Simulation summary

[r2SCAN] cubic Ti2TcPt [#225]: resistivity at 300 K = 32.4 μΩ cm
[r²SCAN's bands with HSE06's correction to the gap (with spin-orbit coupling)] orthorhombic gold monochloride [#67], temperature: 300, carriers: holes, doping: 19: calculated band gap with spin-orbit coupling = 2.67 eV
[HSE06+D3] HfSe2 [P-3m1]: calculated least direct gap = 2.05 eV, density = 7.84 g/cm³, energy above competing phases = -186 meV/atom [expt.: smallest direct gap 2.02 eV (1T, reflectivity), density 7.46 g/cm³]
[r²SCAN+rVV10] trigonal bismuth telluride bromide [#156]: density-of-states mass of the electrons = 0.26 mₑ, electron mass in the lightest direction = 0.17 mₑ, electron mass in the heaviest direction = 0.79 mₑ, electrons' distance to the next band at their edge = 0.86 eV, density-of-states mass of the holes = 1.60 mₑ, hole mass in the lightest direction = 0.73 mₑ [expt.: electron mass 0.16 m_e (in the basal plane, Shubnikov-de Haas oscillations)]
[r²SCAN+rVV10] ScRu2 [P63/mmc]: density = 8.55 g/cm³, energy above competing phases = -20 meV/atom, cohesive energy = 6.25 eV/atom, states at Fermi level = 1.00 per eV per atom
[r2SCAN] Zr2NbMoC4 [P-6m2]: net moment = 0.00 μB per atom
[RPBE against the same mixture] hexagonal Mg6PdAl2 [#189], compare: mixture: energy in RPBE above the mixture of its competing phases = 49 meV per atom
[r²SCAN+D4] (NS2)(AsF6) [C2/m]: volume = 15.5 Å³ per atom